[rev-vdW-DF2] PbSiP2 [R3m, No. 160], pressure: 2 GPa: volume strain ε_V = -6.551 %
[r2SCAN+rVV10] MoSeTe [R3m, No. 160]: Hill-averaged shear modulus G_H = 29.66 GPa, VRH Young's modulus = 73.05 GPa, C11 = 153.9 GPa, C12 = 38.69 GPa, C13 = 15.36 GPa
[DFT-r2SCAN] Mn2Zn2Ta2O9 [P-3c1, No. 165]: largest local spin magnetic moment μ_spin = 4.510 μ_B
[HSE06@PBE] LaAgW2O8 (silver lanthanum double tungstate) [C2/m, No. 12], (001) biaxial strain, ε_∥ = -3%, ε_⊥ = 0: calculated energy band gap = 4.64 eV
[DFT-PBE] Ruddlesden–Popper Li2SrNb2O7 [I4/mmm, No. 139] (remark: doubtful: it includes the strain energy of another functional's geometry): ΔH_f = -2.65 eV/atom
[DFT-r2SCAN] In4Al2As3Sb3 [Amm2, No. 38], pressure: 3 GPa: mean density of states in a window of roughly ±0.4 eV centred on E_F = 0.285 states/eV per atom
[PET-OMat-S (machine-learned potential)] PbSiGe2 [P3m1, No. 156]: lowest optical phonon frequency at Γ (imaginary shown as negative) = 28.79 cm-1
[PBEsol+D3(BJ)] beta-indium(II) selenide, biaxially strained by +1.5% in the (0001) plane (remark: without LO-TO splitting): ω_max(Γ) = 233 cm-1 [observed: unstrained InSe (P63/mmc): highest zone-centre phonon 227 cm⁻¹ (micro-Raman at room temperature)]
[DFT (LDA)] cristobalite-like germanium(IV) selenide [I-42d, No. 122] (remark: doubtful: it includes the strain energy of another functional's geometry): relative total energy (Fdd2 phase taken as zero) = -10.51 meV per atom
[DFT-PBEsol] ScBi2GaO6 [R3, No. 146]: ρ_calc = 8.179 g/cc, mean nearest-neighbor separation = 2.059 Å, cell parameter a = 5.616 Å, lattice constant c = 14.02 Å, average Ga-site bond length (6 nearest neighbors) = 2.011 Å
[DFT-r2SCAN] A15 Cr3Pt, P42/mmc before relaxation: cell volume per atom = 12.4 Å³ per atom [observed: volume 13.03 Å³/atom (diffraction)]
[DFT-PBEsol] AlPt2 [I4/mmm, No. 139]: lowest optical phonon frequency at Γ (imaginary shown as negative) = 74.14 cm-1
[PBE+D3(BJ)] CsI (caesium iodide) [Fm-3m, No. 225], biaxially strained by -1.5% in the (001) plane: cell volume per atom = 55.9 Å³ per atom [observed: unstrained CsI (Pm-3m): volume 47.62 Å³/atom (diffraction)]
[DFT-PBEsol] ScAlN2 [R3m, No. 160], (10-10) biaxial strain, ε_∥ = +1.5%, ε_⊥ = 0: total energy per atom referenced to zero strain = 6.458 meV per atom, average in-plane stress (tensile positive) = 5.675 GPa
[DFT-PBEsol] rutile SnO2 [P42/mnm], +3.38% shear strain between [100] and [001]: electron effective mass m* = 0.18 m0 [observed: unstrained SnO2 (P42/mnm): electron mass 0.3 m_e (density-of-states)]
[DFT-PBEsol] Cr3Si-type V3As: cell volume per atom = 12.8 Å³ per atom
[DFT-PBE] Mg2LiGe [F-43m, No. 216]: cell volume per atom = 19.1 Å³ per atom
[MACE-MPA-0 (machine-learned potential)] LaTiSO6 [P312, No. 149] (remark: without LO-TO splitting): ω_max(Γ) = 669 cm-1
[MACE-MPA-0 (machine-learned potential)] Co3Al [Immm, No. 71]: cell volume per atom = 11.5 Å³ per atom
[r2SCAN+D3(BJ)-ATM] HfTiO4 [C2/m], +1% biaxial strain in the (010) plane: cell volume per atom = 12.9 Å³ per atom
[DFT-PBEsol] Ta2VCN2 [P3m1, No. 156]: ΔH_f = -0.97 eV/atom
[DFT-PBEsol] GaAlO3 [R32], -3.6% biaxial strain in the (11-20) plane, other dimensions held: mean nearest-neighbor separation = 1.837 Å, shortest bond length from Ga to its first coordination sphere = 1.850 Å, d_max from Ga to its first coordination shell = 2.049 Å
[DFT-r2SCAN] TiSnSe4 [P3m1, No. 156], 50% unlike-species pairs, P3m1 ordering (remark: doubtful: it includes the strain energy of another functional's geometry): E_rel (reference: P3m1 ordering, 0% unlike pairs) = 29.80 meV per atom
[MACE-MPA-0 (machine-learned potential)] YGaAl2O6 [R32, No. 155]: ΔH_f = -2.89 eV/atom